Computed values

Ti5Al2 (C2/m), at 12 GPa
functional: HISS
computed band gap: 0.0 eV

niobium phosphide (NbP2) (C2/m), (001) plane strained biaxially by -0.5%
functional: SCAN+rVV10
energy relative to the unstrained cell: 0.874 meV/atom
mean in-plane stress, positive in tension: -1.633 GPa

Tl2Al2SSe3 (P3m1), (0001) plane strained biaxially by -3%
functional: optPBE-vdW
energy relative to the unstrained cell: 15.87 meV/atom
mean in-plane stress, positive in tension: -3.700 GPa

delafossite AlAgO2 (R-3m), +1.5% biaxial strain parallel to (10-10), zero out-of-plane strain
functional: mTASK
computed band gap: 2.1 eV
observed: unstrained AlAgO2 (R-3m): optical gap = 3.6 eV (powder, diffuse reflectance)

VPd2Cu (P4/mmm)
functional: vdW-DF3-opt1
elastic Debye temperature: 383.5 K

Bi4P2S3 (P-3m1)
functional: rVV10
remark: without LO-TO splitting
highest zone-center phonon: 255 cm-1

In3Al2AsSb4 (R3m), at 1.5 GPa
functional: HSE06
computed band gap: 0.4 eV

Ti5Pd (Cmmm)
functional: PBEsol
remark: without LO-TO splitting
highest zone-center phonon: 274 cm-1